{"formula": "NaSc7Ta4WC9F6", "sg": "P1", "xc": "DFT-r2SCAN", "shear modulus μ [GPa]": 67, "modulus of elasticity in tension [GPa]": 162}
{"formula": "Mg3VS4", "sg": "Cmmm, no. 65", "xc": "DFT-r2SCAN", "density [g/cm^3]": 3.04, "ΔE vs. competing phases [meV/atom]": 32, "energy of cohesion [eV atom⁻¹]": 4.26}
{"formula": "PdPt3Bi4", "sg": "P-3m1", "xc": "DFT-PBEsol", "cell volume per atom [A^3/atom]": 22.5}
{"formula": "RhVO4", "sg": "I41md, no. 109", "xc": "DFT-r2SCAN", "density [g/cm^3]": 5.96, "energy of cohesion [eV atom⁻¹]": 5.41}
{"formula": "ZrSn3O8", "sg": "P21212, no. 18", "xc": "DFT-r2SCAN", "surface energy weighted by Wulff facet area fractions [J m-2]": 1.49, "percentage of total facet area from the dominant form in the equilibrium morphology [%]": 50, "flatness of the equilibrium crystal shape": 1.11, "elongation of the equilibrium crystal habit": 1.01, "degree of sphericity of the equilibrium crystal habit": 0.94, "energy of formation of a 5 nm nanocrystal [eV atom⁻¹]": -2.156}
{"formula": "La16TbIr15O48", "sg": "P1, no. 1", "case": "(1-12) slab", "xc": "DFT-r2SCAN", "remark": "may be polar", "surface energy γ [J m-2]": 1.46}
{"formula": "MgZnAlO2(BO3)", "sg": "Pbam", "xc": "DFT-r2SCAN", "cell volume per atom [A^3/atom]": 9.1}
{"formula": "Mg2ZnO3", "sg": "Immm", "xc": "DFT-HSE06", "computed band-gap energy [eV]": 4.83}
{"formula": "Co2AlSb", "sg": "P4/mmm, no. 123", "xc": "DFT-r2SCAN", "remark": "the magnetic order is undecided", "max. atomic moment [Bohr magnetons]": 0.55, "net magnetization [T]": 0.00, "spin polarization ratio at the Fermi energy (absolute value) [%]": 0.00, "energy of the lowest non-ferromagnetic order relative to the ferromagnetic state [meV per magnetic atom]": -2.4}
{"formula": "CuPb2Bi2", "sg": "P4/mnc, no. 128", "case": "spin-unpolarized", "xc": "DFT-r2SCAN", "formation energy [eV atom⁻¹]": 0.13}
{"formula": "perovskite KZnF3", "sg": "Pm-3m", "xc": "DFT-PBEsol", "formation energy [eV atom⁻¹]": -2.56}
{"formula": "Cs4Bi2O5", "sg": "P21/m, no. 11", "xc": "DFT-HSE06", "computed minimum direct band gap [eV]": 3.32}
{"formula": "Si2C", "sg": "P42/ncm, no. 138", "case": "temperature: 300, carriers: holes, doping: 19", "xc": "AMSET in r2SCAN", "Seebeck coefficient calculated with AMSET at 300 K and a hole concentration of 10¹⁹ cm⁻³ [μV/K]": 239}
{"formula": "BiSc2SbO8", "sg": "P2/c, no. 13", "xc": "r2SCAN+rVV10", "shear modulus μ [GPa]": 79, "modulus of elasticity in tension [GPa]": 204}
{"formula": "NiGe64", "sg": "R-3m, no. 166", "xc": "DFT-r2SCAN", "bulk modulus B0 [GPa]": 71}
{"formula": "Sc15VRu8OsPt7", "sg": "Cm, no. 8", "xc": "DFT-r2SCAN", "magnetic moment [μB per atom]": 0.00}
{"formula": "Ta3Ru12Ga10Ge", "sg": "Amm2, no. 38", "case": "(001) slab", "xc": "the study of adsorption in HSE06+D4 (starting from r2SCAN's structures)", "E_ads of CO (HSE06+D4) [eV]": -0.62}
{"formula": "TeSe4", "sg": "Cc", "xc": "r2SCAN+rVV10", "magnetic moment [μB per atom]": 0.00}
{"formula": "CaHo4N4", "sg": "P2/m", "xc": "DFT-r2SCAN", "cell volume per atom [A^3/atom]": 16.4}
{"formula": "Bh CoPt", "xc": "DFT-r2SCAN", "density [g/cm^3]": 15.78, "energy of cohesion [eV atom⁻¹]": 5.25, "Fermi-level density of states [per eV per atom]": 0.852, "expt.": "CoPt (P4/mmm): density = 15.5 g/cm³"}
{"formula": "Ba3Sr3Be2O8", "sg": "R32", "xc": "PBE0", "magnetic moment [μB per atom]": 0.00}
{"formula": "Ag4PbMg13In2Te20", "sg": "P1, no. 1", "case": "(01-1) slab", "xc": "r2SCAN+rVV10", "remark": "may be polar", "surface energy γ [J m-2]": 0.47}
{"formula": "TaPt5Si", "sg": "P4/mmm, no. 123", "xc": "DFT-r2SCAN", "remark": "with spin-orbit coupling", "ΔE vs. competing phases [meV/atom]": 32}
{"formula": "cubic PbZrO3", "sg": "Pm-3m, no. 221", "xc": "DFT-HSE06", "cell volume per atom [A^3/atom]": 14.3, "expt.": "PbZrO3 (Pbam): volume = 14.25 Å³/atom (300 K, diffraction)"}
{"formula": "Zr11N12", "sg": "P-3m1, no. 164", "xc": "DFT-r2SCAN", "computed band-gap energy [eV]": 0.00}
{"formula": "Hf3SnO8", "sg": "P-1, no. 2", "xc": "DFT-HSE06", "computed band-gap energy [eV]": 4.99}
{"formula": "InAlP2", "sg": "Pmc21", "xc": "DFT-r2SCAN", "formation energy [eV atom⁻¹]": -0.55}
{"formula": "L12 Pt3Cd", "case": "(111) slab", "xc": "DFT-r2SCAN", "workfunction [eV]": 5.01}
{"formula": "Ti5Si3O", "sg": "P63/mcm, no. 193", "case": "(11-22) slab", "xc": "DFT-r2SCAN", "surface energy γ [J m-2]": 2.02}
{"formula": "Zr2TiGe6", "sg": "Cmcm, no. 63", "xc": "DFT-r2SCAN", "cell volume per atom [A^3/atom]": 17.5}
{"formula": "Ag2GeF6", "sg": "P321, no. 150", "xc": "DFT-r2SCAN", "STH binding energy [eV]": 1.46, "depth of the hole polaron level [eV]": 3.23}
{"formula": "Be2SiCN4", "sg": "I-4, no. 82", "xc": "DFT-HSE06", "computed band-gap energy [eV]": 4.95}